{"compound": "TiMoNi", "space_group": "I4mm", "method": "DFT-PBEsol", "density of electronic states g(E) within roughly 0.2 eV on either side of the Fermi level [states/eV per atom]": 0.937, "⟨vF⟩ [10⁵ m/s]": 2.750, "G_VRH [GPa]": 41.29, "Hill Young's modulus EH [GPa]": 116.1, "C11 [GPa]": 312.9, "C12 [GPa]": 136.6}
{"compound": "Au2AsPSe8", "space_group": "P1", "method": "PET-OMat-S+D3(BJ) (machine-learned potential)", "G_VRH [GPa]": 10.30, "Hill Young's modulus EH [GPa]": 26.01, "highest zone-center phonon frequency of the computed cell [cm^-1]": 429.8, "ΔE_mix vs. P-1 AuPSe4 and P-1 AuAsSe4 [meV/atom]": 0.359, "Poisson's ratio (Voigt–Reuss–Hill average)": 0.263}
{"compound": "B20 NiSi", "space_group": "P213", "system": "-2.4% uniaxial strain along [111]", "method": "hybrid DFT (HSE06)", "calculated bandgap [eV]": 0.00, "measured": "unstrained NiSi (Pnma): band gap = 0 eV (metallic, no gap)"}
{"compound": "KLiCdS2", "space_group": "P3m1", "method": "PET-MAD-S 1.6 (machine-learned potential)", "remark": "without LO-TO splitting", "maximum zone-center phonon frequency (no LO-TO splitting) [cm^-1]": 325}
{"compound": "ZrGeO4", "space_group": "I4_1/amd", "method": "DFT (r2SCAN)", "static relative permittivity": 14.6}
{"compound": "MgLaNi2P2", "space_group": "P-3m1", "method": "hybrid DFT (HSE06)", "remark": "without LO-TO splitting", "maximum zone-center phonon frequency (no LO-TO splitting) [cm^-1]": 321}
{"compound": "AgBSeS", "space_group": "Cc", "method": "DFT (LDA)", "heat of formation [eV per atom]": -0.15}
{"compound": "V4NbGe4", "space_group": "I4/m", "method": "PET-OMat-S (machine-learned potential)", "heat of formation [eV per atom]": 0.03}
{"compound": "Ga4As2BiP", "space_group": "I-4", "method": "AM05", "average volume per atom [Å³ per atom]": 24.6}
{"compound": "Mg2La2Pd", "space_group": "I4/mmm", "system": "+3% (001) biaxial strain", "method": "vdW-DF-C09", "remark": "without LO-TO splitting", "maximum zone-center phonon frequency (no LO-TO splitting) [cm^-1]": 212}
{"compound": "zinc-blende MgTe", "system": "(001)-plane biaxial strain: +2.4%, cell clamped out of plane", "method": "DFT-PBEsol", "calculated lowest direct bandgap [eV]": 2.107, "measured": "unstrained MgTe (F-43m): band gap = 3.67 eV (2 K)"}
{"compound": "CuAgPb2N2O2", "space_group": "Pm", "method": "DFT (r2SCAN)", "crystallographic density Dx [g/cm³]": 7.474, "mean nearest-neighbour distance [Å]": 1.985, "cell length a [Å]": 5.043, "b [Å]": 3.635, "unit cell dimension c [Å]": 7.855, "angle between the a and c axes of the conventional cell [degrees]": 94.76}